Computed values

NbMo (Fd-3m) by DFT-HSE06 -> E_form -0.09 eV/atom
AlPOSe3 (No. 1) by DFT-r2SCAN -> average volume per atom 24.3 A^3/atom
L10 CoPt (No. 123) by DFT-r2SCAN -> magnetic moment per atom 1.21 Bohr magnetons per atom [measured: net moment 1.2 μB/atom]
Zr2Cr3Ir (R-3m) by DFT-PBEsol -> E_form -0.30 eV/atom
MoRuAu (I4mm) by DFT-PBEsol -> E_form 0.22 eV/atom
GeBi4STe6 (No. 164) by rVV10 (remark: without LO-TO splitting) -> ω_max(Γ) 195 cm⁻¹
WMo2STe3Se2 (No. 8), biaxial ε_∥ = -3%, (001) plane by DFT-HSE06 -> calculated smallest direct gap 1.775 eV
Ti2AlN (P63/mmc), -2% uniaxial strain along [1-100] by DFT-PBEsol -> lowest Γ-point phonon frequency excluding acoustic modes (imaginary reported as negative) 105.3 cm⁻¹
CuIn4AlS8 (P-42m) by DFT-HSE06 -> calculated E_gap 1.73 eV
NbRuNiAl (No. 216) by DFT-PBEsol -> elastic stiffness constant C44 94.94 GPa, ν_H 0.422
CrCo2 (No. 71) by DFT-PBEsol -> ν_H 0.276, longitudinal sound velocity v_l (polycrystalline) 7.142 km/s, transverse elastic wave velocity in the polycrystal 3.975 km/s, elastic-constant Debye temperature T_D 605.4 K
LaScCu2O2Te2 (No. 99) by DFT-r2SCAN -> average volume per atom 18.7 A^3/atom
Zn3Sc2Os (No. 123) by DFT-HSE06 -> E_form -0.36 eV/atom
Mg2YN (No. 166) by DFT-PBEsol -> elastic stiffness constant C13 20.64 GPa, elastic stiffness constant C33 87.26 GPa, elastic stiffness constant C44 13.40 GPa, ν_H 0.302, longitudinal sound velocity v_l (polycrystalline) 5.213 km/s, transverse elastic wave velocity in the polycrystal 2.777 km/s
SrPt3Ga2 (P6/mmm) by DFT-PBEsol -> lowest Γ-point phonon frequency excluding acoustic modes (imaginary reported as negative) 48.69 cm⁻¹
Pt2CdZn (No. 47) by DFT-PBEsol -> E_form -0.42 eV/atom
Mg2Hg4SeS5 (No. 8) by DFT-r2SCAN -> E_form -0.69 eV/atom
HfTiCu (No. 107), uniaxial [100] strain of +3%, laterally clamped by DFT-PBEsol -> lowest Γ-point phonon frequency excluding acoustic modes (imaginary reported as negative) 132.3 cm⁻¹
HfZrGe2O8 (I-4) by PET-MAD-S 1.6 (machine-learned potential) -> lowest Γ-point phonon frequency excluding acoustic modes (imaginary reported as negative) 150.7 cm⁻¹, lattice thermal conductivity at room temperature, averaged over x, y and z 10.29 W/(m·K), κ_L perpendicular to c at room temperature 11.94 W/(m·K), lattice thermal conductivity parallel to c (300 K) 7.007 W/(m·K), average lattice thermal conductivity of the isotopically pure crystal at room temperature 10.42 W/(m·K)
BaAu2Al3 (No. 191) by DFT-PBEsol -> lowest Γ-point phonon frequency excluding acoustic modes (imaginary reported as negative) 78.76 cm⁻¹, ab-plane electron-phonon resistivity at room temperature 20.97 μΩ cm, phonon-limited resistivity along the c axis at room temperature 11.45 μΩ cm, electron-phonon coupling strength λ 0.486, 300 K electron mean free path 9.350 nm
ScCuSn (P63mc) by PET-OMAD-S (machine-learned potential) -> lowest Γ-point phonon frequency excluding acoustic modes (imaginary reported as negative) 99.26 cm⁻¹
Ti3AgN (P63/mmc) by DFT-r2SCAN -> D_calc 6.202 g/cm^3, nearest-neighbor distance averaged over all atoms 2.225 Å, a-axis lattice constant 5.754 Å, cell length c 4.959 Å, average nearest-neighbor distance at the 12-coordinate Ag site 2.934 Å
Ta2WMoN4 (P3m1) by PBEsol+DMFT -> maximum long-time d-shell magnetic moment in the paramagnetic phase 0.072 μ_B, instantaneous d-shell moment (maximum over sites) 1.677 μ_B, quasiparticle mass enhancement 1/Z 1.031
Pd2AuIn3 (No. 164) by DFT-r2SCAN -> D(E) averaged from about 0.2 eV below to about 0.2 eV above E_F 0.263 states/eV per atom